Computed values

HSE06 hybrid DFT gives CaH4KRb in #107 a lattice constant a of 4.458 Å, a lattice constant c of 14.49 Å, a density of 1.945 g/cm³, a mean distance to the nearest neighbour of 2.412 Å and a shortest distance between two atoms of 2.229 Å.

r2SCAN meta-GGA gives CaN6Sc2Zr3 in #2 a lattice constant a of 3.243 Å, a lattice constant b of 6.531 Å and a lattice constant c of 7.274 Å.

HSE06 hybrid DFT gives Cs2LiAlCl6 in P-3m1 a lattice constant a of 7.319 Å and a lattice constant c of 6.100 Å.

r2SCAN meta-GGA predicts that Ca3Cu8Ga3 in #2 has a lattice constant a of 4.208 Å, a lattice constant b of 7.800 Å and a lattice constant c of 7.971 Å.

r2SCAN meta-GGA gives a Ti atom occupying a Mo lattice site in wolframite-type MgMoO4 (site fraction 1/4) a lattice constant a of 4.658 Å, a lattice constant b of 5.699 Å, a lattice constant c of 4.952 Å, a mean distance from the doped site to its 4 nearest neighbours of 1.925 Å and a change in volume per atom of 0.662 %.

r2SCAN meta-GGA predicts that a Ge atom occupying an As lattice site in AsBa2 in #62 (site fraction 1/8) has a lattice constant a of 8.223 Å, a lattice constant b of 5.065 Å, a lattice constant c of 10.75 Å, a mean distance from the doped site to its 9 nearest neighbours of 3.546 Å and a change in volume per atom of 0.878 %.

r2SCAN meta-GGA predicts that AlAsIn5N5 in #1 has a lattice constant a of 3.532 Å, a lattice constant b of 6.252 Å and a lattice constant c of 9.569 Å.

r2SCAN meta-GGA gives a Zr atom occupying a W lattice site in O3W in #113 (site fraction 1/8) a lattice constant a of 7.653 Å, a lattice constant c of 3.920 Å, a mean distance from the doped site to its 6 nearest neighbours of 2.060 Å and a change in volume per atom of 2.909 %.

r2SCAN meta-GGA predicts that Al substituting for Zn (site 1 of 4) in Ir2AgZn9 in P4/mmm (1 in 36) has a lattice constant a of 3.856 Å, a lattice constant c of 11.32 Å, a mean distance from the doped site to its 12 nearest neighbours of 2.769 Å and a change in volume per atom of 0.265 %.

r2SCAN meta-GGA gives AuBi2Pd5 in #139 a lattice constant a of 5.928 Å, a lattice constant c of 8.141 Å, a density of 13.31 g/cm³, a mean distance to the nearest neighbour of 2.922 Å and a mean distance from Bi to its 12 nearest neighbours of 2.936 Å.

r2SCAN meta-GGA predicts that AsB2Nb5 in #69 has a lattice constant a of 8.861 Å, a lattice constant b of 8.861 Å and a lattice constant c of 11.65 Å.

r2SCAN meta-GGA gives AsCd4P2Rb in #166 a lattice constant a of 4.410 Å and a lattice constant c of 37.11 Å.

r2SCAN meta-GGA gives Cr substituting for Nb in TaNbMo6 in P4/mmm (1 in 4) a lattice constant a of 4.484 Å, a lattice constant c of 6.342 Å, a mean distance from the doped site to its 8 nearest neighbours of 2.700 Å and a change in volume per atom of -1.128 %.

r2SCAN meta-GGA gives Ni2Pd2ScY11 in #6 (large pair separation) a lattice constant a of 9.388 Å, a lattice constant b of 9.679 Å, a lattice constant c of 9.454 Å and a shortest distance between the two Sc atoms of 5.174 Å.

r2SCAN meta-GGA gives an Ag atom occupying a Rh lattice site (next to 10 Ir and 2 Rh) in Ir5Rh3 in #65 (site fraction 1/12) a lattice constant a of 7.666 Å, a lattice constant b of 7.680 Å, a lattice constant c of 3.833 Å, a mean distance from the doped site to its 12 nearest neighbours of 2.753 Å and a change in volume per atom of 0.666 %.

DFT (PBEsol) gives EuSn2Zn2 in #129 a lattice constant a of 4.528 Å, a lattice constant c of 11.13 Å, a density of 7.573 g/cm³, a mean distance to the nearest neighbour of 2.793 Å and a shortest distance between two atoms of 2.547 Å. When EuSn2Zn2 (P4/nmm) is measured, a = 4.528, c = 11.37 Å (X-ray diffraction).